First-principles data

## D0a MoNi3
r2SCAN results
volumetric expansion from zero-point vibrations relative to the static lattice: 0.42 % of volume
volume V at T = 300 K: 11.65 Å³ per atom
ρ(300 K): 9.70 g/cm^3
static bulk modulus: 254 GPa
inverse compressibility at 0 K: 249 GPa
inverse compressibility at 300 K: 244 GPa
measured: volume 11.90 Å³/atom (diffraction)

## Ca3PtAl3Ge2 (space group P-62m)
PBEsol + spin-orbit coupling results
plasma energy ħω_p: 3.1 eV
rms electron speed at EF: 0.50 ×10⁶ m/s
Fermi-level density of states g(EF) summed over spin: 0.30 per eV per atom
Eliashberg coupling constant λ: 0.26
transport electron-phonon coupling constant: 0.27
phonon energy at 50% of the integrated transport EPC strength λtr: 23 meV

## BeAs2 (space group P21/c, no. 14)
r2SCAN + spin-orbit coupling results
remark: The undoped crystal's own electrons and holes change the coefficient by 10 μV/K or more up to 10¹⁸ per cm³ at 900 K, and the second set's often at heavier doping and lower temperature too. Those values hang on the gap, and on giving electrons and holes the same relaxation time. r2SCAN usually makes a gap too narrow. HSE06 gives these bands a gap of 1.40 eV
conductivity-to-relaxation-time ratio (undoped, most conductive direction, 600 K): 0.0017 ×10¹⁸ per Ω m s
conductivity-to-relaxation-time ratio (undoped, most conductive direction, 900 K): 0.074 ×10¹⁸ per Ω m s
σ2/τ (undoped, 600 K): 0.00045 ×10¹⁸ per Ω m s
σ2/τ (undoped, 900 K): 0.019 ×10¹⁸ per Ω m s
intrinsic conductivity per relaxation time σ/τ at 600 K along the least conductive axis: 0.00014 ×10¹⁸ per Ω m s
intrinsic conductivity per relaxation time σ/τ at 900 K along the least conductive axis: 0.0066 ×10¹⁸ per Ω m s

## Sr2V2O7 (space group P-1), at 600 K
r2SCAN results
cubic anharmonic force as a percentage of the harmonic force at classical thermal displacements: 21
Γ_4ph as a percentage of Γ_total for heat-carrying phonons: 26
percentage contribution of tunneling to thermal conductivity: 46

## fluorite PaO2
PBEsol + spin-orbit coupling results
electron-phonon resistivity at 300 K: 48.0 uOhm cm

## ScGeNbO6 (space group P42nm, no. 102)
r2SCAN results
remark: signs depend on the cell's orientation
piezoelectric stress coefficient e15: 1.01 C/m²
piezoelectric stress coefficient e31: 0.86 C/m²
piezoelectric stress coefficient e33: 0.38 C/m²

## Cu2HfSe3 (space group C2/m, no. 12), negative charge carriers (e⁻)
HSE06 + spin-orbit coupling results
thermopower at 900 K for a doping level of 1e+18 cm⁻³: -632 μV K⁻¹
thermopower at 900 K for a doping level of 1e+19 cm⁻³: -439 μV K⁻¹
thermopower at 900 K for a doping level of 1e+20 cm⁻³: -245 μV K⁻¹
thermopower at 900 K for a doping level of 1e+21 cm⁻³: -73 μV K⁻¹

## Ag2CdZn3Ga2S8 (space group P1, no. 1), negative charge carriers (e⁻)
r2SCAN + spin-orbit coupling results
thermopower at 300 K for a doping level of 1e+18 cm⁻³: -282 μV K⁻¹
thermopower at 300 K for a doping level of 1e+19 cm⁻³: -112 μV K⁻¹
thermopower at 300 K for a doping level of 1e+20 cm⁻³: -30 μV K⁻¹

## CaSc2O4 (space group Fd-3m, no. 227), holes
r2SCAN + spin-orbit coupling results
thermopower at 900 K for a doping level of 1e+18 cm⁻³: 857 μV K⁻¹
thermopower at 900 K for a doping level of 1e+19 cm⁻³: 659 μV K⁻¹
thermopower at 900 K for a doping level of 1e+20 cm⁻³: 460 μV K⁻¹
thermopower at 900 K for a doping level of 1e+21 cm⁻³: 262 μV K⁻¹

## Cd2As3I (space group C2/c, no. 15)
HSE06 + spin-orbit coupling results
intrinsic electrical conductivity divided by the relaxation time at 900 K: 0.0012 ×10¹⁸ per Ω m s

## ordered MgTe0.5Se0.5 (space group Cm, no. 8), holes
r2SCAN + spin-orbit coupling results
thermopower at 900 K for a doping level of 1e+18 cm⁻³: 702 μV K⁻¹
thermopower at 900 K for a doping level of 1e+19 cm⁻³: 504 μV K⁻¹
thermopower at 900 K for a doping level of 1e+20 cm⁻³: 306 μV K⁻¹
thermopower at 900 K for a doping level of 1e+21 cm⁻³: 115 μV K⁻¹

## AuAlSe2 (space group Ibam), at 300 K
r2SCAN+rVV10 results
wavenumber below which vibrational modes carry 50% of the heat current: 34 cm-1
wavenumber below which vibrational modes carry 90% of the heat current: 147 cm-1

## CaZnNiF6 (space group P42nm, no. 102)
r2SCAN+U results
energy above the convex hull: 45 meV per atom
ρ: 4.04 g/cm^3

## SnTeS4 (space group P2/m, no. 10)
r2SCAN+rVV10 results
remark: has imaginary modes
most negative phonon frequency: -75 cm-1
maximum phonon wavenumber: 342 cm-1
maximum ωLO(Γ): 339 cm-1

## Na2Be2Si3O9 (space group Pnma, no. 62)
r2SCAN results
static dielectric constant κ: 6.7

## Zn2Ga2O5 (space group R3m, no. 160), holes
r2SCAN + spin-orbit coupling results
thermopower at 900 K for a doping level of 1e+18 cm⁻³: 816 μV K⁻¹
thermopower at 900 K for a doping level of 1e+19 cm⁻³: 617 μV K⁻¹
thermopower at 900 K for a doping level of 1e+20 cm⁻³: 419 μV K⁻¹
thermopower at 900 K for a doping level of 1e+21 cm⁻³: 222 μV K⁻¹